Simulation summary

r²SCAN predicts that LiAc2AgO4 (space group P-1, triclinic) has a volume of 15.5 A^3/atom. r²SCAN gives Cd7Te6S (space group R3m, rhombohedral) a computed direct gap E_g^dir of 0.80 eV. r²SCAN gives Li12SiH16 (space group I-43m, cubic) a modulus of rigidity of 21 GPa and a modulus of elasticity of 49 GPa. an estimate of Ce³⁺'s light (r²SCAN+U ΔSCF and a learned potential's force constants) gives Cs7Ca2H11 (space group C2/m, monoclinic) a Ce(III) luminescence Stokes shift (est.) of 0.36 eV and an estimated spectral width of each of the two luminescence bands of trivalent cerium at 300 K of 334 meV. r²SCAN+U predicts that Cs8Mo3O12(AsO4) (space group P21, monoclinic) has a volume of 23.1 A^3/atom. r²SCAN+rVV10 gives the (331) surface of TiRuTe (space group F-43m) (remark: may be polar) an E_surf of 1.84 J m-2. HSE06 predicts that WSeS (tungsten sulfide selenide) (space group P321, trigonal) has a computed bandgap of 1.67 eV. Experiment gives WSeS (P3m1) an optical gap of 1.89 eV (film, 1 layer, 4 K, reflectance contrast and photoluminescence). RPA, on RPBE's structures predicts that MnP-type nickel monogermanide(011) surface (sites: 2) has a CO adsorption energy E_ads calculated within the random-phase approximation (RPA) of -0.62 eV. r²SCAN predicts that cubic spinel AgIn5S8 (space group F-43m, cubic) has a compression modulus of 73 GPa. HSE06 predicts that BaSrAlNbO6 (space group F-43m, cubic) has a computed bandgap of 4.49 eV. r²SCAN predicts that GeB4O7 (space group P2/c, monoclinic) has an E_f of -2.28 eV per atom. r²SCAN gives Ba3PbSn4O12 (space group P4mm, tetragonal) an E_f of -2.23 eV per atom. r²SCAN predicts that Li6BaCa3P2N8 (space group P-3m1, trigonal) has a ρ of 3.36 g/cm^3, an energy above the lowest-energy combination of other phases of 34 meV/atom and a cohesive energy of 4.11 eV per atom. r²SCAN predicts that Y4RhPd15 (space group P4/mmm, tetragonal) has a volume of 16.7 A^3/atom. r²SCAN+rVV10 gives PdVTe2 (space group Pmna, orthorhombic) an area-normalized exfoliation energy of 25.2 meV Å⁻². r²SCAN predicts that the (100) surface of TiTaAl2 (space group P4/mmm) has an E_surf of 1.97 J m-2.